Calculated properties

ordered CdTe$_{0.75}$Se$_{0.25}$ (I-42m, No. 121) was studied in r²SCAN+rVV10, where its atomic volume equals 32.9 Å3/atom.
A (112)-oriented surface of HfZn$_2$Ge (P4/mmm, No. 123) was studied in r²SCAN, where its surface energy γ equals 1.20 J m⁻².
Within r²SCAN, CaY$_2$O (R-3m, No. 166) is found to have a mass per unit volume of 3.92 g/cm3, a ΔE vs. competing phases of 186 meV atom⁻¹, a cohesive energy E$_c$ of 4.72 eV atom⁻¹ and a D(E$_F$) of 0.30 per eV per atom.
Within r²SCAN, TiS$_2$ (P-3m1, No. 164) is found to have a modulus of elasticity in shear of 23 GPa and a modulus of elasticity of 56 GPa.
Li$_2$ZrBr$_6$ (P-31m, No. 162) was studied in r²SCAN+rVV10, where its atomic volume equals 26.6 Å3/atom.
V$_{15}$GeP$_{64}$ (C2, No. 5) was studied in r²SCAN, where its modulus of elasticity in shear equals 60 GPa and its modulus of elasticity equals 145 GPa.
A (01-12)-oriented surface of Nb$_4$Re (R-3m, No. 166) was studied in r²SCAN, where its vacuum work function equals 3.63 eV.
Within a hydrogen-like model (on r²SCAN's band mass), a Si antisite on the Sb site (SiSb) in Zn$_2$Si$_2$SbAs$_3$ (C2, No. 5) (remark: a hydrogen-like estimate) is found to have an energy of the defect's acceptor level (E$_{VBM}$ = 0) of 0.02 eV and a depth of the deepest CTL from the closest band edge of 0.02 eV.
RbErHgTe3 (Cmcm) was studied in HSE06+D3 (remark: 4f moments left out), where its magnetic moment equals 0.00 Bohr magnetons per atom.
InAl$_{31}$Ge$_{16}$S$_{16}$ (P2, No. 3) was studied in r²SCANh, where its calculated electronic band gap E$_g$ with SOC included equals 1.91 eV, its mass per unit volume equals 3.10 g/cm3 and its ΔE vs. competing phases equals 44 meV atom⁻¹.
BaAgTe$_2$ (P4/nmm, No. 129) was studied in r²SCAN, where its K$_0$ equals 37 GPa.
V$_3$B$_2$ (P4/mbm, No. 127) was studied in r²SCAN, at 300 K with vibrations, where its r2SCAN volume at room temperature including vibrational effects equals 9.86 Å3/atom. In the lab, V3B2 (P4/mbm) shows a volume of 10.02 Å³/atom (diffraction).
Within r²SCAN+rVV10, La$_3$CdO (Imma, No. 74) is found to have an E$_{form}$ of -1.44 eV atom⁻¹.
MgSn(BO3)2 (R-3) was studied in derived from HSE06, and from the study of self-trapping (r²SCAN, with the carrier's self-interaction removed), with any spin-orbit correction, where its calculated self-trapped electron level above the VBM (any SOC correction included in the gap) equals 3.71 eV.
Within RPBE, the (110) surface of AgSn3Se4 (Cmmm) is found to have a vacuum work function of 4.34 eV.
BaCaZn (Cmcm) was studied in r²SCAN+rVV10, where its E$_{form}$ equals -0.14 eV atom⁻¹.